* AlGaSe3 in C2/m, #12, 2D slab, 1 layer: HSEsol calculated min. direct gap 2.665 eV
* (11-20) BiCsLiTl surface in R3m, #160, 7.3 Å film: HSE06 calculated min. direct gap 0.877 eV
* BrClO2Sc2 in Pmm2, #25, 2D slab, 3 layers: HSE06+D3 calculated min. direct gap 4.825 eV
* InGaNAs in P3m1, (11-20) surface, 7.5 Å film: WC calculated min. direct gap 0.602 eV
* (100) Cl4HNa5 surface in I4/mmm, #139, 5.9 Å film: PBEsol calculated min. direct gap 3.312 eV
* (010) Pb3SeTe2 surface in C2/c, #15, 13.4 Å film: LDA calculated min. direct gap 0.907 eV
* (010) Al4As3InSb2 surface in Cm, #8, 4.2 Å film: HSE06 calculated min. direct gap 2.375 eV
* C3NH5Br in P-1, #2, 2D slab, 1 layer: HISS calculated min. direct gap 5.465 eV
* BeS4Zn3 in I-42m, #121: HSE06 calculated min. direct gap 3.920 eV, harmonic average of the effective mass of holes over crystal directions 0.439 mₑ
* palladium(II) sulfide (PdS) in P42/mmc, #131, (101) slab, 9.1 Å film: r2SCAN calculated min. direct gap 0.485 eV; vs expt.: bulk PdS (P42/m): optical gap = 1.6 eV (at an unstated temperature)
* Zn5S2SeTe2 in Cm: PBEsol calculated min. direct gap 0.987 eV
* NiO2 in R-3m, sheet, 3 layers: TASK calculated min. direct gap 1.788 eV
* TlNbOF4 in C2, (100) surface, 13.9 Å film: r2SCAN calculated min. direct gap 4.248 eV
* Ca2CdO3 in P-3m1, (10-10) surface, 11.7 Å film: r2SCAN-L calculated min. direct gap 1.024 eV
* As3Ga3InP in P1, #1: HSEsol calculated min. direct gap 0.926 eV
* MgRbSb in P4/nmm, #129: HSE06 calculated min. direct gap 1.693 eV, harmonic average of the effective mass of holes over crystal directions 0.511 mₑ